Compound & Space group & Case & Theory & Remark & Result & observed \\
\hline
RbClF$_2$ & R$\bar{3}$m, No. 166 & - & DD-RSH-CAM & - & calculated minimum direct band gap 9.572 eV & - \\
AgCuIn$_2$Se$_4$ & I$\bar{4}$, No. 82 & +4.5% shear strain between [001] and [100] & r2SCAN+D3(BJ)-ATM+SOC & doubtful: the gap is so narrow that the bands may be crossed or inverted & calculated minimum direct band gap 0.075 eV & AgCuIn2Se4 (alloy, I-42d): band gap 1.09 eV (film, 300 K, optical transmission) \\
Li3NbSe3Te & R3m & - & DFT-HSE06 & - & calculated minimum direct band gap 3.128 eV & - \\
ordered In$_{0.5}$Al$_{0.5}$N & Pmc2$_1$, No. 26 & -0.8% biaxial strain in the (010) plane & HSE03 & - & calculated minimum direct band gap 2.329 eV & In0.5Al0.5N (alloy, wurtzite, P63mc): optical gap 2.56 eV (film, sputtered on sapphire, degenerate n-type 10^20-10^21 cm-3, Burstein-Moss shifted) \\
CdZn$_5$S$_4$Se$_2$ & P3m1, No. 156 & at 2 GPa & DD-RSH-CAM & - & calculated minimum direct band gap 3.210 eV & - \\
LuTaN2O & Pmc21 & - & HLE17 & - & calculated minimum direct band gap 2.263 eV & - \\
zinc-blende BeSe & F$\bar{4}$3m, No. 216 & +1.12% shear strain between [001] and [110] & DFT-PBEsol & - & calculated minimum direct band gap 4.230 eV & unstrained BeSe (zincblende, F-43m): smallest direct gap 5.5 eV (direct gap at zone centre) \\
Sr2CdO3 & Imm2 & +1.6% biaxial strain in the (001) plane & DFT-PBEsol & - & calculated minimum direct band gap 1.590 eV & - \\
ordered Ga$_{0.5}$Al$_{0.5}$As & P2$_1$/m, No. 11 & on the lattice of GaAlP2 & TPSSh & - & calculated minimum direct band gap 0.760 eV & - \\
ZnSiN$_2$ & P3m1, No. 156 & at 6 GPa & DFT-HSE06 & - & calculated minimum direct band gap 2.239 eV & - \\
Al$_2$SnSe & I$\bar{4}$2d, No. 122 & - & M08-SO & - & calculated minimum direct band gap 3.457 eV & - \\
LiBaP & P6$_3$/mmc, No. 194 & - & N12-SX & - & calculated minimum direct band gap 1.690 eV & - \\
PdSe$_2$Br$_6$ & P$\bar{1}$, No. 2 & - & GW (G0W0 from r2SCAN) & - & calculated minimum direct band gap 2.511 eV & - \\
ordered Mg$_{0.6}$Zn$_{0.4}$O & I4/mmm, No. 139 & at 6 GPa & GW (G0W0 from PBEsol) & - & calculated minimum direct band gap 5.369 eV & - \\
luzonite-type In$_{0.25}$Ga$_{0.75}$N & - & +2% uniaxial strain along [110] & DFT-PBEsol & - & calculated minimum direct band gap 0.872 eV & In0.25Ga0.75N (alloy, wurtzite, P63mc): band gap 2.71 eV (film, spectroscopic ellipsometry) \\
CaZnSi2N4 & I-4 & - & DFT-r2SCAN & - & calculated minimum direct band gap 3.534 eV & - \\
ordered Sr$_{0.5}$Ca$_{0.5}$S$_2$ & P2/c, No. 13 & - & DFT-HSE06 & - & calculated minimum direct band gap 3.080 eV & - \\
Mg$_3$Zn$_2$HgS$_6$ & P3m1, No. 156 & - & PBEsol+SOC & - & calculated minimum direct band gap 1.135 eV & - \\
antifluorite Rb$_2$O & - & - & WC & - & calculated minimum direct band gap 2.244 eV & - \\
Al6GaP4As3 & R3m & - & r2SCAN+D3(BJ)-ATM & - & calculated minimum direct band gap 2.227 eV & - \\
MgZnS2 & I-42d & - & HISS & - & calculated minimum direct band gap 4.511 eV & - \\
Sr$_2$Ag$_2$AsPO$_8$ & Amm2, No. 38 & - & vdW-DF-cx & - & calculated minimum direct band gap 2.378 eV & - \\
KLiBe$_2$P$_2$ & P$\bar{3}$m1, No. 164 & - & rSCAN & - & calculated minimum direct band gap 2.140 eV & - \\
Hg$_2$GeTe$_4$ & I$\bar{4}$, No. 82 & - & WC & doubtful: the gap is so narrow that the bands may be crossed or inverted & calculated minimum direct band gap 0.133 eV & band gap 0.4 eV (polycrystal, Goldsmid-Sharp estimate from the measured Seebeck maximum) \\
RbNaCd$_2$P$_2$ & P4mm, No. 99 & on the lattice of RbNaMg2P2 & DD-RSH-CAM & - & calculated minimum direct band gap 1.051 eV & - \\
CaZrPbO5 & P-1 & -1.2% uniaxial strain along [100] & r2SCAN+rVV10 & - & calculated minimum direct band gap 2.161 eV & - \\
ZrRuBr$_6$ & P31m, No. 157 & - & DFT-HSE06 & - & calculated minimum direct band gap 2.879 eV & - \\
GaNH2 & R3m & - & HSE06+D3(BJ) & - & calculated minimum direct band gap 5.060 eV & - \\
KCuO & I4/mmm, No. 139 & +1.5% biaxial strain in the (001) plane & DFT-HSE06 & - & calculated minimum direct band gap 2.819 eV; E(ε) − E(0) 1.984 meV/atom; mean in-plane stress σ$_∥$ (positive = tensile) 1.019 GPa & - \\
CuCd$_2$GaSe$_4$ & I$\bar{4}$2m, No. 121 & on the lattice of CuHg2GaSe4 & evGW0@r2SCAN & - & calculated minimum direct band gap 0.748 eV & - \\
Ca$_2$LaTaO$_6$ & C2/m, No. 12 & - & r2SCAN+D3(BJ)+SOC & - & calculated minimum direct band gap 4.162 eV & - \\
CaZn$_3$O$_4$ & P$\bar{4}$m2, No. 115 & - & PBE0 & - & calculated minimum direct band gap 3.576 eV & - \\